Computed values

| Crystal | Space group | System | Theory | Remark | Result | experimental value |
|---|---|---|---|---|---|---|
| Tl₂CuAgS₄ | I4̄2m | (001) biaxial strain, ε_∥ = +3.6%, ε_⊥ = 0 | PET-MAD-S 1.6 (machine-learned potential) | - | min. optical phonon freq. at Γ (imag. as negative) 45.86 1/cm | - |
| ZnNbSc₂ | P4/mmm | (100) biaxial strain, ε = -2.4% | DFT-PBEsol | without LO-TO splitting | ω_max(Γ) 243 1/cm | - |
| ThCs₂Cl₅I | I4mm | - | DFT-r2SCAN | - | formation energy from the elements -2.37 eV per atom | - |
| ZnTe | - | sheared by +6.75% between the [001] and [110] axes | DFT-r2SCAN | - | calculated minimum direct energy gap 1.526 eV | unstrained ZnTe (cubic, F-43m): band gap = 2.26 eV (300 K) |
| SrIrCuZn | R3m | -0.5% uniaxial strain along [1-100] | PET-MAD-S 1.6 (machine-learned potential) | without LO-TO splitting | ω_max(Γ) 240 1/cm | - |
| hexagonal GaInO₃ | P6₃/mmc | - | DFT-PBEsol | - | mean atomic volume 11.6 Å³ per atom | volume = 11.42 Å³/atom (diffraction) |
| Pb₅Si₇ | P3m1 | - | HISS | - | calculated band gap E_g 0.00 eV | - |
| Hf2SnS6 | P-3m1 | at 1.5 GPa | HSE06+D3 | - | mean atomic volume 21.7 Å³ per atom | - |
| SbAsP₆ | R3 | - | SevenNet-0 (machine-learned potential) | doubtful: it relaxed to a cell whose proportions differ from the given one's by over 8% | mixing enthalpy with respect to R3 AsP₃ and R3 SbP₃ -30.72 meV per atom | - |
| BaSr3Co2Pd2N2 | Fmmm | - | SCAN+rVV10 | - | mean density of states in a window of roughly ±0.2 eV centred on E_F 0.391 states/eV per atom | - |
| AgAuO2 | Pmmm | - | DFT-PBEsol | - | min. optical phonon freq. at Γ (imag. as negative) 69.31 1/cm | - |
| SnAu₅ | R32 | -0.75% [0001] uniaxial strain | HISS | - | mean density of states in a window of roughly ±0.2 eV centred on E_F 0.209 states/eV per atom | - |
| Mg₂Pb₂STe₂Se | Amm2 | - | PET-OMat-S (machine-learned potential) | without LO-TO splitting | ω_max(Γ) 274 1/cm | - |
| NbTlOBr₄ | C2 | at p = 2 GPa | rVV10 | without LO-TO splitting | ω_max(Γ) 618 1/cm | - |
| AgCsPo | P4/nmm | (001) biaxial strain, ε_∥ = +3%, ε_⊥ = 0 | CAM-B3LYP+SOC | - | calculated band gap E_g 2.34 eV | - |
| tetragonal CdCu₂GeSe₄ | - | (001) biaxial strain, ε = -3.6% | GAM | - | calculated band gap E_g 0.00 eV | unstrained CdCu2GeSe4 (α, stannite type, I-42m): band gap = 1.2 eV |
| Pb3CdSTe3 | R3m | - | DFT (LDA) | - | min. optical phonon freq. at Γ (imag. as negative) 40.56 1/cm | - |
| Pb₄SSe₂Te | P2/m | - | DFT-PBEsol | - | formation energy from the elements -0.48 eV per atom | - |
| Mg2SiTe4 | I-42m | - | SevenNet-0 (machine-learned potential) | doubtful: it relaxed to a cell whose proportions differ from the given one's by over 8% | compression modulus 24 GPa | - |
| CuNaF₂ | R3̄m | - | mBEEF | - | formation energy from the elements -2.14 eV per atom | - |
| hR24-WB₃ | - | - | vdW-DF3-opt1 | - | mean density of states in a window of roughly ±0.2 eV centred on E_F 0.103 states/eV per atom | - |
| SrBa₄Te₅ | R3̄m | - | r2SCAN+D3(BJ) | - | formation energy from the elements -2.11 eV per atom | - |
| IrKSe₂ | R3̄m | - | DFT-PBEsol | - | calculated band gap E_g 0.85 eV | - |
| K4ZnBiSb | R3m | - | DFT-PBEsol | - | compression modulus 13 GPa | - |